When hydrogen iodide (HI) [#15] is calculated with r²SCAN+D4, the volume is 29 Å³ per atom. Measurements on it find a volume of 28.91 Å³/atom (diffraction).
We ran HSE06 on mercury tungstate (HgWO₄) [#15] and found that its volume is 14 Å³ per atom. Measurements on HgWO4 (C2/c) find a volume of 13.47 Å³/atom (295 K, diffraction).
When Ag5 Bi3 S7 [#160] is calculated with PBE, the volume is 22 Å³ per atom.
When Na1 Nd1 O4 V1 [#113] is calculated with r²SCAN+U, the volume is 12 Å³ per atom.